{"formula": "LaPtP", "sg": "P63/mmc", "xc": "optB86b-vdW", "crystallographic density D_x [g cm⁻³]": 9.63, "energy relative to competing phases [meV atom⁻¹]": -94, "DOS(E_F) [per eV per atom]": 0.29}
{"formula": "Pb₂GeS₄", "sg": "No. 4", "measured": "Pb2GeS4 (P21/c): volume 25.22 Å³/atom (diffraction)", "xc": "r²SCAN+rVV10", "volume per atom [Å^3/atom]": 25.2}
{"formula": "Li₂InSi", "sg": "No. 216", "xc": "DFT-r2SCAN", "volume per atom [Å^3/atom]": 18.1}
{"formula": "K2ZrMoO6", "sg": "Fm-3m", "xc": "DFT-r2SCAN", "net spin moment [μ_B/atom]": 0.00}